First-principles data

[PBEsol] sodium hexafluoroantimonate (space group Fm3̄m, cubic), +0.8% uniaxial strain along [110] (remark: doubtful): hole effective mass (harmonic mean over directions) = 5.321 m_0
[SevenNet-0 (machine-learned potential)] PtPd₂NiSi₄ (space group Pm, monoclinic), +3.38% shear strain between [001] and [010]: E_strained − E_unstrained = 2.154 meV/atom, tangential stress = 1.404 GPa
[PBE] tetragonal barium titanate, -1% biaxial strain in the (001) plane: E_strained − E_unstrained = 1.851 meV/atom, mean in-plane stress (negative in compression) = -2.200 GPa
[PET-OMat-S (machine-learned potential)] B₂Te₅ (space group I4/m, tetragonal): atomic volume = 28.7 Å³ per atom
[PBE] SiGe (space group Cm), at 0.5 GPa: calculated bandgap = 0.50 eV [expt.: Si0.5Ge0.5 (alloy, amorphous): optical gap = 1.45 eV (film, hydrogenated a-Si,Ge:H, about 50 at.% Ge, glow discharge, Tauc plot)]
[PBEsol] MgZn2O3 (space group P3m1), at 16 GPa: relative volume change = -9.065 %
[PBE] Nb2CoAlS2 (space group Pm): calculated bandgap = 0.00 eV
[LDA] HoB2 (space group P6/mmm), +2% biaxial strain in the (0001) plane: net spin moment = 1.37 μB per atom [expt.: HoB2 (P6/mmm): net moment = 3 μB/atom (in a field of 5 T, at 2 K, by magnetisation, on a single crystal)]
[PBEsol] ordered K₀.₅Rb₀.₅AuO₂ (space group Amm2, orthorhombic): effective mass of electrons = 1.52 m_0
[r2SCAN+D3(BJ)-ATM] SnSSe (space group P2/m, monoclinic): atomic volume = 25.0 Å³ per atom
[PBE+U] CaFeTaO₅ (space group C2/c, monoclinic): atomic volume = 13.8 Å³ per atom
[MACE-MPA-0 (machine-learned potential)] ordered Hf₀.₅Zr₀.₅SiO₄ (space group I4̄m2, tetragonal): min. optical phonon freq. at Γ (imag. as negative) = 147.9 1/cm
[PBEsol] Sc₄NOCl₄, 2D sheet: DOS within ~0.2 eV of E_F = 0.260 states/eV per atom
[PBE] laffittite (AgHgAsS₃) (remark: doubtful: it includes the strain energy of another functional's geometry): ΔE_f = -0.29 eV/atom
[optB86b-vdW] MnFeCo₆ (space group P4/mmm, tetragonal): net spin moment = 1.34 μB per atom
[PBE] ordered Ge₀.₁₂₅Si₀.₈₇₅ (space group P4̄m2, tetragonal): hole effective mass (harmonic mean over directions) = 0.201 m_0
[LDA] Na₃AsSe₃ (space group P2₁3, cubic), on the lattice of Na3SbSe3: calculated lowest direct bandgap = 1.963 eV
[AM05] ruthenium arsenide (space group Pnma, orthorhombic): DOS within ~0.2 eV of E_F = 0.730 states/eV per atom
[AM05] ordered IrNiSi₀.₅Ge₁.₅ (space group Pm, monoclinic), at 16 GPa: atomic volume = 12.9 Å³ per atom
[PET-OMAD-S (machine-learned potential)] GeSc₂SeTe₃ (space group Imm2, orthorhombic), +3% uniaxial strain along [001], other dimensions held: E_strained − E_unstrained = 5.704 meV/atom, σ (uniaxial, tension positive) = 1.984 GPa
[rSCAN] TaMoIrAg (space group Pmm2, orthorhombic): DOS within ~0.2 eV of E_F = 0.705 states/eV per atom, mean Fermi speed = 3.757 10⁵ m/s
[PET-OMat-S (machine-learned potential)] CoNi5O6 (space group P-3m1), +1.2% biaxial strain in the (0001) plane: atomic volume = 9.6 Å³ per atom
[Stillinger-Weber (force field)] Cd2STe (space group P-4m2), +1.5% biaxial strain in the (110) plane, other dimensions held: min. optical phonon freq. at Γ (imag. as negative) = 99.80 1/cm
[GW (G₀W₀@LDA)] wurtzite magnesium telluride: calculated lowest direct bandgap = 3.435 eV [expt.: band gap = 3.49 eV (β, wurtzite, direct)]